[r²SCAN] orthorhombic LiN3Na2O6 [Imm2, #44] (remark: doubtful: it includes the strain energy of another functional's geometry): energy of mixing ΔE_mix (reference states: NaNO2 and LiNO2, both in space group Imm2) = 9.462 meV/atom
[GGA-PBEsol] orthorhombic HfSi2Zr [Pmc21, #26], (010)-oriented surface, 15.7 Å thick: γ_surf = 2.5 J m⁻²
[GGA-PBEsol] CoNiZrTiO6 [R3]: average volume per atom = 10 Å3/atom
[LDA] SiGe [P1], neutral Si vacancy (site 4 of 6), 24-atom cell, Ge-rich (remark: doubtful: it includes the strain energy of another functional's geometry): formation enthalpy = 2.9 eV
[PBE+D3(BJ)] rhombohedral SbScSeTe2 [R3m, #160], two-dimensional (2D) nanosheet, layer count 3: average nearest-neighbor distance ⟨dNN⟩ = 2.873 Å, thickness between the outermost atoms = 26.60 Å, average spacing between neighboring layers = 9.832 Å
[GGA-PBE] monoclinic AlN6Sc4Y [Pm, #6] (remark: doubtful: the gap is so narrow that the bands may be inverted): electron effective mass m* = 0.22 m_e
[r²SCAN] Ti2CGe MAX phase [P63/mmc], V substituting for Ti, 1 in 16: density of electronic states g(E) within roughly 0.4 eV on either side of the Fermi level = 0.430 states/eV per atom
[r²SCAN] gallium arsenide (GaAs): computed energy gap = 0.9 eV [expt.: band gap 1.42 eV (sphalerite, 298 K)]
[r²SCAN] hexagonal GeSn [P63mc, #186], As_Ge defect, 1 in every 24 substituted: computed E_LUMO − E_HOMO = 0.000 eV
[r²SCAN] monoclinic CaSe2Te2Y2 [P2/m, #10], As_Se defect, 1 in every 8 substituted: net spin magnetic moment per cell = 1 μ_B, maximum site-projected spin moment = 0.307 μ_B
[GGA-PBE] 3R-CuInO2, (10-10)-oriented surface, 3.9 Å thick: γ_surf = 1.2 J m⁻²
[GGA-PBE] trigonal In2Li [P-3m1, #164], (0001)-oriented surface, 7.2 Å thick: γ_surf = 0.6 J m⁻²
[LDA] trigonal Si3Sn [P3m1, #156], (11-20)-oriented surface, H-terminated 4.1 Å slab (remark: doubtful: it includes the strain energy of another functional's geometry): E_surf with the bulk solid and H2 molecules as reference states = 0.042 J m⁻²
[GGA-PBEsol] rhombohedral AlGaO3 [R3c, #161], Hg_Ga defect, 1 in every 8 substituted: computed largest energy gap near the Fermi level = 2.765 eV, computed E_LUMO − E_HOMO = 0.000 eV [expt.: AlGaO3 (alloy, R-3c): band gap 6.45 eV (film, XPS energy-loss onset)]
[SevenNet-l3i5 (machine-learned potential)] BaCd2SbBi [P3m1]: lowest zone-center optical phonon frequency (negative if imaginary) = 29.17 cm^-1
[GGA-PBE] trigonal CIn2O [P3m1, #156]: elastic stiffness coefficient c33 = 120.8 GPa, elastic stiffness coefficient c44 = 37.75 GPa
[r²SCAN] monoclinic magnesium metavanadate (MgV2O6) [C2/m, #12]: computed energy gap = 3.0 eV
[GGA-PBEsol] trigonal CoNi2Si6 [P-3m1, #164], (11-20)-oriented surface, 7.6 Å thick: work function φ = 4.9 eV
[GGA-PBEsol] In3NPAs [P3m1], (11-20) surface, 4.0 Å film: γ_surf = 0.4 J m⁻²
[HSE06@PBE] trigonal Al3As2Ga3PSb3 [P31m, #157], (10-10)-oriented surface, 6.3 Å thick: computed direct gap Eg,dir = 1.393 eV
[HSEsol] trigonal Mo4S3Se5 [P3m1, #156], neutral V_S defect (site 3 of 3), 36 atoms per supercell: computed E_LUMO − E_HOMO = 0.243 eV
[PBE+D3(BJ)] HfSnSe2Te2 [Pm]: heat of formation = -0.6 eV atom⁻¹
[MACE-MPA-0 (machine-learned potential)] monoclinic GeLi4S6Si [Cm, #8], (010)-oriented surface, 11.8 Å thick: γ_surf = 0.3 J m⁻²
[PET-OMat-S+D3(BJ) (machine-learned potential)] KH [Fm-3m], (001) surface, 22.4 Å film: γ_surf = 0.2 J m⁻²
[GGA-PBE] LaIr2As2 [P4/nmm]: heat of formation = -0.8 eV atom⁻¹
[vdW-DF-cx] orthorhombic CNbTaTe [Imm2, #44]: computed energy gap = 0.0 eV
[GGA-PBEsol] orthorhombic AlAsPt2Ti2 [Pmn21, #31]: heat of formation = -0.8 eV atom⁻¹
[PET-MAD-S 1.6+D3(BJ) (machine-learned potential)] monoclinic Bi3S3SbTe3 [Pm, #6], two-dimensional (2D) nanosheet, 1-layer: energy of cleavage = 0.3 J m⁻²
[PW91] monoclinic Al5As6Ga [C2/m, #12], neutral As_i defect, 36-atom cell, μi = μi(pure element) (remark: doubtful: it includes the strain energy of another functional's geometry): formation enthalpy = 1.6 eV
[PBE+D3(BJ)] monoclinic AlAs2In4P2Sb [C2, #5]: direction-averaged hole mass mh (harmonic mean) = 0.081 m_e, energy of mixing ΔE_mix (reference states: In4AlP4Sb and In4AlAs4Sb, both in space group I-4) = 1.299 meV/atom
[r²SCAN] rock-salt AlAs [Fm-3m], neutral As vacancy, 54-atom cell: mean radial displacement of the defect's first coordination shell (positive outward) = 0.237 Å, greatest distance moved by any host atom = 0.237 Å
[GGA-PBEsol] monoclinic Ge3O8Si [P2/m, #10], neutral Si_Ge defect (site 2 of 2), 48 atoms per supercell: computed largest energy gap near the Fermi level = 2.428 eV, computed E_LUMO − E_HOMO = 2.428 eV